Computed values

According to evGW0@r2SCAN, Ba2AuSb in Fm-3m has a calculated smallest direct gap of 1.531 eV. According to DFT (PBEsol), CdPb2S4Sn in R3m (remark: doubtful: the gap is so narrow that the bands may be inverted) has a hole mass (harmonic mean over directions) of 0.257 m_e. According to optB86b-vdW, Sc2Se in I4/mmm has a volume of 19 Å³/atom. According to HSE06+D3(BJ), BiIn2SbSe4Te2 in Cm has a calculated band gap of 0.4 eV. At the vdW-DF3-opt1 level, Cd2Pb2S3Te in Pm shows a calculated band gap of 0.7 eV. At the mBEEF level, CsH2Li in R3m shows an energy of formation of -0.1 eV/atom. At the HISS level, scheelite scandium vanadate shows a volume of 10 Å³/atom. Experimentally, ScVO4 (I41/amd) has a volume of 11.79 Å³/atom (296 K, diffraction). At the HSE06 hybrid DFT level, Fe6HfSn3Ti2 in Immm shows a volume of 14 Å³/atom. At the rVV10 level, I2O2Pb2Sr in C2/m (+3% biaxial strain in (001), no Poisson relaxation) (remark: without LO-TO splitting) shows a top optical phonon of 381 cm-1. According to HSE06 hybrid DFT, Sr2AlNbO6 (strontium aluminum niobate) in I4/m (under uniaxial strain of -2.4% in the [110] direction) has a calculated smallest direct gap of 4.575 eV. At the HSE06 hybrid DFT level, AtKO3 in R3c shows a lattice constant a of 6.222 Å, a lattice constant c of 15.25 Å, a density of 5.789 g/cm³, a mean distance to the nearest neighbour of 2.136 Å and a mean distance from K to its 12 nearest neighbours of 3.125 Å. At the GAM level, Cd3Pt6CoNi2 in C2/m shows a density of states within about 0.4 eV of the Fermi level of 0.968 states/eV per atom, a spin polarisation near the Fermi level of -62.22 % and a largest spin moment on one atom of 2.207 μB.